GGA-PBEsol predicts that SnGe2Se3 (P-3m1) (+1% biaxial strain in the (0001) plane) has an average volume per atom of 23.3 Å3/atom.

rigid-ion Morse (force field) predicts that Sc2O3 (R3m) has an average volume per atom of 12.7 Å3/atom. Experiment gives Sc2O3 (Ia-3) a volume of 11.89 Å³/atom (296 K, diffraction).

PET-OMat-S (machine-learned potential) gives NiCdZn2 (P4/mmm) an average volume per atom of 15.3 Å3/atom.

PET-MAD-S 1.6 (machine-learned potential) predicts that rock-salt LaS (Fm-3m, cubic) (3 GPa) has an average volume per atom of 24.8 Å3/atom. Experiment gives LaS (Fm-3m) at ambient pressure a volume of 24.24 Å³/atom (diffraction).